Compound; Space group; Case; Theory; V/N [Å3/atom]; measured
hexagonal yttrium indate (YInO₃); P6₃/mmc; -; MACE-MPA-0 (machine-learned potential); 14.6; YInO3 (P63cm): volume = 13.86 Å³/atom (diffraction)
ScSnSbTe4; R3m; +1% uniaxial strain along [0001]; rVV10; 32.9; -
Cs2MoOBr5; I4mm; +3% biaxial strain in the (001) plane; CHGNet 0.3.0 (machine-learned potential); 38.0; -
Ga4CN2O; I-42m; -; SOGGA; 11.7; -
tetragonal Cd₅ZnO₆; P4̄m2; -; r2SCAN; 19.0; -
trigonal Hf₂SnSe₆; P3̄m1; (0001) biaxial strain, ε = +1.5%; rVV10; 26.8; -
orthorhombic Ag₄Cd; Immm; -; r2SCAN; 17.8; -
CrMo2Ir6Zn3; Cmmm; -; mBEEF; 13.6; -
tetragonal MgZnS₂; I4̄2d; -; r2SCAN; 21.0; -
Nb2AuC; P63/mmc; -; LDA; 14.3; -
orthorhombic MoTi₃N₄; Pmmm; -; PBEsol; 9.4; -
rhombohedral Ga₃VO₇; R3m; -; PET-OMat-S (machine-learned potential); 12.5; -
tetragonal Hf₂CuSn; P4/mmm; -; PBEsol; 18.6; -
Al3N2P; P3m1; -; HSE06; 13.2; -
rhombohedral Ga₃B₂NAs₄; R3m; -; MACE-MPA-0 (machine-learned potential); 17.3; -
orthorhombic Hf₂NbAlC₄; Pmmm; -; optPBE-vdW; 11.8; -